Al1 Ge1 Na1 (space group P4/nmm), (100) surface, film 4.2 angstroms in thickness / GGA-PBEsol / ionization energy 3.17 eV
Cd8Zn4Se5S3Te4 (space group P1) / GGA-PBEsol / calculated electronic band gap 0.62 eV
CoCrSi2 (space group P21), (100) surface, 4.6 Å film / GGA-PBE / nearest-neighbor distance averaged over all atoms 2.266 Å / distance between the top and bottom atomic planes of the slab 3.596 Å / smallest interatomic separation 2.207 Å
Al3 Ga2 N6 Sc1 (space group Cm) / GGA-PBEsol / electron effective mass m* 0.45 m_e
Bi3 Sb1 Se2 Te4 (space group Cm) / DFT-LDA (remark: doubtful: the gap is so narrow that the bands may be inverted) / hole conductivity effective mass (directional harmonic mean) 0.095 m_e
WMoS3Se (space group P3m1), Ta substituting for W (site 1 of 2), 1 in 6 / PBE+D3(BJ) (remark: doubtful) / M_tot per cell 0.181 μB / maximum spin magnetic moment on a single atom 0.033 μB
MgCdZnTe3 (space group Imm2) / r²SCAN / volume per atom 32.5 Å^3/atom
Ge4H, sheet, with Br for the outermost H / HSE / E_vac − E_CBM 5.10 eV
As2 Ga3 P1 (space group Imm2), (100) surface, film 8.0 angstroms in thickness / r²SCAN+D3(BJ)-ATM / ionization energy 5.35 eV
cristobalite SiO2 (space group P4_12_12) / non-SCC DFTB (tight binding) / volume per atom 13.5 Å^3/atom; vs lab value: volume = 14.27 Å³/atom (296 K, diffraction)
Zn2SiO4-II, neutral Li interstitial defect (Li_i), 28-atom simulation cell / GGA-PBEsol / displacement d_max of the most displaced host atom 0.253 Å
Co1 Ir1 (space group R-3m) / DFT-LDA / volume per atom 12.2 Å^3/atom
delafossite AgInO2 (space group R-3m), (11-20) surface, film 9.8 angstroms in thickness / GGA-PBEsol / surface energy per unit area 0.94 J m⁻²
FeNiB2 (space group P21/m) / GGA-PBE / D(E) averaged from about 0.2 eV below to about 0.2 eV above E_F 0.419 states/eV per atom
Al4TeSe2S (space group P3m1), neutral S vacancy, 32-atom cell / PBE+D3(BJ) / mean outward NN displacement Δr around the defect -0.215 Å / displacement d_max of the most displaced host atom 0.215 Å
VNbO4 (space group Imm2), (100) surface, 7.9 Å film / r²SCAN / maximum spin magnetic moment on a single atom 1.353 μB